Compound & Space group & System & Theory & Remark & Result & measured \\
\hline
ZrTaN2 & P-6m2 & - & DFT (LDA) & - & electronic density of states near the Fermi level (within about 0.2 eV) 0.352 states/eV per atom; average band velocity magnitude at E_F 4.617 10⁵ m/s & - \\
InGa₂BN₄ & P3m1 & pressurized to 12 GPa & PBE0@PBE & - & computed energy gap 2.90 eV & - \\
MgZnSnSe₄ & I4̄ & - & PET-OMAD-S+D3(BJ) (machine-learned potential) & - & average volume per atom 24.9 Å3/atom & - \\
MnFeCo3Ni3 & R-3m & -0.8% biaxial strain in the (0001) plane & DFT (r2SCAN) & - & electronic density of states near the Fermi level (within about 0.2 eV) 0.633 states/eV per atom; degree of spin polarisation around E_F -56.01 %; maximum local spin moment 3.310 Bohr magnetons & - \\
ZrSnS₄ & P3̄m1 & - & PBE+D3(BJ) & - & enthalpy of formation -1.10 eV/atom & - \\
YTaO₄ (yttrium orthotantalate) & P4̄m2 & - & PBE0 & - & computed direct gap E_g,dir 5.058 eV & YTaO4 (C2/c): optical gap = 5.0 eV (single crystal, absorption edge from Tauc plots of polarized transmittance) \\
Pb₂TaSnO₆ & P4/mmm & - & SevenNet-l3i5 (machine-learned potential) & - & modulus of rigidity (Hill average) 57.31 GPa; polycrystalline Young's modulus (Hill) 143.6 GPa; elastic constant C11 146.6 GPa; elastic constant C12 58.76 GPa; elastic constant C13 57.92 GPa; elastic constant C33 252.6 GPa & - \\
TaAs (tantalum monoarsenide) & P6₃mc & - & LAK & - & electronic density of states near the Fermi level (within about 0.2 eV) 1.105 states/eV per atom; average band velocity magnitude at E_F 4.168 10⁵ m/s & - \\
LuBO₃ (lutetium orthoborate) & Pnma & pressurized to 3 GPa & HSEsol & - & computed direct gap E_g,dir 6.562 eV & - \\
InBNAs & P3m1 & - & LAK & doubtful: it includes the strain energy of another functional's geometry & enthalpy of formation 0.56 eV/atom & - \\
AuCdSn₂ & P3̄m1 & +1.5% (101̄0) biaxial strain & PET-OMat-S (machine-learned potential) & - & average volume per atom 27.0 Å3/atom & - \\
Zn₃InAlO₆ & R3m & - & DFT-PBEsol & - & a-axis length 3.253 Å; c 41.37 Å; mass per unit volume 5.700 g cm⁻³; ⟨d_NN⟩ 1.953 Å & - \\
NbP (niobium monophosphide) & P6̄m2 & - & PET-OMAD-S (machine-learned potential) & - & average volume per atom 15.5 Å3/atom & - \\
Au (gold) & Fm3̄m & - & optB88-vdW & - & bulk modulus B_0 147 GPa & bulk modulus = 169 GPa (298 K) \\
ZrBr₃ (zirconium(III) bromide) & P6₃/mcm & +1.6% (112̄0) biaxial strain & r2SCAN+D3(BJ) & - & average volume per atom 31.6 Å3/atom & - \\
L12 TiPt3 & Pm-3m & - & DFT-PBEsol & - & average band velocity magnitude at E_F 2.774 10⁵ m/s & - \\
Rb₃PBr₆ & Fm3̄m & pressurized to 1 GPa & DFT-PBE & - & a-axis length 11.42 Å; mass per unit volume 3.424 g cm⁻³; ⟨d_NN⟩ 2.917 Å; mean distance between the Rb site and its first-shell neighbors 3.867 Å & - \\
hexagonal Ni₂In & - & pressurized to 4 GPa & DFT-PBE & - & ΔV/V -2.799 % & - \\
cuprite (dicopper oxide) & - & uniaxial strain ε = -1% along [110] & DFT-PBEsol & - & electron effective mass 0.94 m_e & unstrained Cu2O (Pn-3m): electron mass = 0.96 m_e \\
Ca₂Cd₆SiGe & P4mm & uniaxial strain ε = -0.8% along [001] & DFT-PBEsol & - & mean strain normal to the load axis 0.294 % & - \\
CsCdClI₂ & Pmmm & - & revTPSS & - & average volume per atom 38.0 Å3/atom & - \\
TiCrRu₂N₄ & P3m1 & pressurized to 2.5 GPa & DFT (LDA) & - & electronic density of states near the Fermi level (within about 0.2 eV) 0.654 states/eV per atom & - \\
ZrV₄N₅ & I4/mmm & - & DFT (r2SCAN) & doubtful: it includes the strain energy of another functional's geometry & enthalpy of formation -1.25 eV/atom & - \\
HfTiO₄ (hafnium titanate) & P4/mmm & - & HSE03 & - & computed direct gap E_g,dir 2.633 eV & - \\
TiSi (titanium monosilicide) & Pm3̄m & - & DFT (LDA) & - & electronic density of states near the Fermi level (within about 0.2 eV) 1.533 states/eV per atom; average band velocity magnitude at E_F 2.659 10⁵ m/s; total-energy difference E − E_Pnma 511.9 meV/atom & - \\
Pb₂TiSnO₆ & Fm3̄m & - & DFT (LDA) & - & electron effective mass 0.28 m_e & - \\
AuZr₂ & I4/mmm & - & PET-OMat-S (machine-learned potential) & - & average volume per atom 21.3 Å3/atom & volume = 20.52 Å³/atom (diffraction) \\
BaCuSF (barium copper sulfide fluoride) & P4/nmm & lattice fixed to that of BaCuSeF & hybrid DFT (HSE06) & - & computed energy gap 2.73 eV & BaCuSF (P4/nmm): band gap = 3.2 eV (298 K, bulk, undoped) \\
Zr₃HfO₈ & Amm2 & -0.75% (001) biaxial strain & DFT-PBE & - & computed energy gap 4.25 eV & - \\
Zr₃GeO₈ & P2/m & lattice fixed to that of Sn₃GeO₈ & hybrid DFT (HSE06) & - & computed direct gap E_g,dir 4.044 eV & - \\
Mg3ZnO4 & Pm-3m & - & MACE-MPA-0+D3(BJ) (machine-learned potential) & - & average volume per atom 9.5 Å3/atom & - \\
BiSb (bismuth antimonide) & R3m & - & hybrid DFT (HSE06) & doubtful: the gap is so narrow that the bands may be crossed or inverted & computed energy gap 0.09 eV & - \\